DFT results

crystal  space group  case  method  remark  result  measured
NaSiB₃  No. 166  wavelength: 355, thickness: 2000, diameter: 50, bias: 3, gap: HSE06, bands: semilocal, shift: -0.2  AMSET (on r²SCAN's bands)  with an input set by hand  mobility of electrons in the photodiode 27.6 cm²/(V s); mobility of holes in the photodiode 51.1 cm²/(V s)  -
AlBO₃  No. 15  -  r2SCAN meta-GGA  -  volume 8.0 Å³ per atom  AlBO3 (R-3c): volume 7.91 Å³/atom (diffraction)
skippenite (Bi₂TeSe₂)  No. 166  -  r²SCAN+rVV10  -  formation energy -0.35 eV per atom  formation enthalpy -128 kJ/mol
Sr₂Hf₃O₈  No. 12  -  r²SCAN0  -  calculated least direct gap 7.30 eV; density 7.13 g/cm³; energy above competing phases 73 meV/atom  -
Rh4Pd6CdSi5  Pm  -  DFT (PBEsol)  -  magnetic moment 0.00 μB per atom  -
ordered In₀.₂₅Ga₀.₇₅Sb  No. 215  -  r²SCAN+rVV10  -  magnetic moment 0.00 μB per atom  -
Gd2FeIrB4  P21/m  -  r²SCAN+rVV10  -  formation energy -0.58 eV per atom  -
(201̄)-oriented In₂O₃ surface  No. 12  -  r2SCAN meta-GGA  perhaps lowered by a distortion  surface energy 1.15 J/m²  -
Lu₂ZrN₃  No. 164  -  r2SCAN meta-GGA  -  contrast of the reflectance between polarisations at 555 nm 5 points  -
YTc₂  No. 15  -  r2SCAN meta-GGA  -  density 8.54 g/cm³; energy above competing phases 33 meV/atom; cohesive energy 5.69 eV/atom; states at Fermi level 0.92 per eV per atom  -
Ce₂Ta₃Nb₃S₁₂  No. 155  temperature: 300  r2SCAN meta-GGA  -  share of the heat-carrying phonons' scattering that is by four-phonon collisions at 300 K by the Boltzmann equation in r2SCAN 4.1 %; free path beyond which half of the heat is carried at 300 K by the Boltzmann equation in r2SCAN 75.2 nm  -
(111)-oriented Mn₂GeO₄ surface  No. 55  -  r²SCAN+U  -  ionization energy 4.76 eV  -
(111)-oriented Pt₅Zn₄Ga surface  No. 65  -  r²SCAN+rVV10  -  work function 4.88 eV  -
MgAl₄  No. 164  spin-orbit: if heavy  r²SCAN with the coupling to phonons  -  Sommerfeld coefficient γ in r2SCAN, with any correction for spin-orbit coupling 6.44 mJ/(mol K²)  -
(100)-oriented PtHg₄ surface  No. 229  -  r2SCAN meta-GGA  -  work function 4.09 eV  -
Sr7LaPt2  R-3m  -  r2SCAN meta-GGA  -  ratio of the second-greatest to the greatest of the three principal plasma energies 1; share of sunlight that a flat surface absorbs 46 %; transmittance of daylight through a film 10 nm thick 54 %; plasmonic quality −ε1/ε2 at 633 nm 0.64; reflectance at 633 nm 56 %; contrast of the reflectance between polarisations at 633 nm 2 points  -